DFT results

MgZn6S6Se [R3m], +2% biaxial strain in the (0001) plane, other dimensions held | HSE06 hybrid DFT | computed band-gap energy 2.69 eV
BeTiIrAl [F-43m] | HSE06 hybrid DFT | computed band-gap energy 1.27 eV
Fe5Co2Ni [P4/mmm] | r2SCAN meta-GGA | computed band-gap energy 0.00 eV
Y2S2Te [I4/mmm], at the lattice parameters of Pr2S2Te | DFT-LDA | computed band-gap energy 0.60 eV
CIn4Cl6O [R3m] | optB86b-vdW | computed band-gap energy 1.91 eV
GeSi10C5 [P3m1], at 12 GPa | HSE06 hybrid DFT | computed band-gap energy 0.00 eV
rocksalt yttrium monosulfide [Fm-3m] | HSE06 hybrid DFT | computed band-gap energy 0.00 eV [lab value: band gap = 0 eV (a metal, no gap)]
kesterite CZTSe [I-4] | HSEsol | computed band-gap energy 0.71 eV [lab value: band gap = 1.0 eV (direct)]
CuPd6Fe [P4/mmm] | DFT-LDA | computed band-gap energy 0.00 eV
Sn2NbS3Se3 [R3], at 2 GPa | rev-vdW-DF2 | computed band-gap energy 0.00 eV
Sr3SiO [Imma] | HSE06 hybrid DFT | computed band-gap energy 0.62 eV [lab value: Sr3SiO (Pnma): optical gap = 0.84 eV (from a Tauc plot for a direct gap, at room temperature, by diffuse reflectance, on a pressed powder)]
ZnMg5 [Amm2], under biaxial strain of +3% in the (100) plane | GGA-PBEsol | computed band-gap energy 0.00 eV
Cu6PbWS8 [F-43m] | PBEsol+U | computed band-gap energy 0.00 eV
SnIn2N [P6_3/mmc] | vdW-DF3-opt2 | computed band-gap energy 0.00 eV
Zr3Hf3Y4O18 [Cm] | GGA-PBEsol | computed band-gap energy 2.80 eV
WIr3O8 [Immm] | r2SCAN+rVV10 | computed band-gap energy 0.00 eV
hexagonal lithium iodate, -1% uniaxial deformation along [0001] | r2SCAN meta-GGA | computed band-gap energy 3.69 eV [lab value: unstrained LiIO3 (P63): band gap = 4.37 eV (298 K)]
hexagonal lanthanum oxysulfide | B3PW91 | computed band-gap energy 4.50 eV
BiSn4Ga2As [P1] | DFT-LDA | computed band-gap energy 0.00 eV
Cu2MnSeO6 [R3], at the lattice parameters of MnCu2TeO6 | GGA-PBEsol | computed band-gap energy 0.00 eV
PdGaAu2Zr8 [P422] | GGA-PBEsol | computed band-gap energy 0.00 eV
BiAu2AgBa4 [R-3m] | HSE12s | computed band-gap energy 0.00 eV
GaCuTeS [Cc], +2% biaxial strain in (001), no Poisson relaxation | GGA-PBEsol | computed band-gap energy 0.37 eV
SnNb2Ba3O9 [P-3m1], under biaxial strain of +1% in the (10-10) plane | PBEsol+DMFT | computed band-gap energy 0.00 eV
BeZnSeTe [P2221] | HSE06 hybrid DFT | computed band-gap energy 2.43 eV
Zr3Mg5 [I4/mmm] | HSE06 hybrid DFT | computed band-gap energy 0.00 eV
Mo9TiTa2 [Immm], at the lattice parameters of Hf2TiMo9 | HSE06 hybrid DFT | computed band-gap energy 0.00 eV
C14H18Br2At2N2 [P-1], -1.5% uniaxial deformation along [100] | B1WC | computed band-gap energy 3.45 eV
WMnZr10 [P-1] | GGA-PBEsol | computed band-gap energy 0.00 eV
C10H8I2N2Pt [C2/c] | DD-r2SCANH | computed band-gap energy 3.56 eV
VHg [P21/m], on the lattice of VAu | mBEEF | computed band-gap energy 0.00 eV
V2MgS4 [Imm2], at 4 GPa | HSE06 hybrid DFT | computed band-gap energy 0.81 eV